Simulation summary

the Hubbard-I limit (on PBEsol, with multiplets scaled to measurement) run on Yb2O3 in #167 finished: mean lanthanide oxidation state in the Hubbard-I limit = 3, charge transfer energy ΔCT from the occupied bands to the 4f shell = 4.2 eV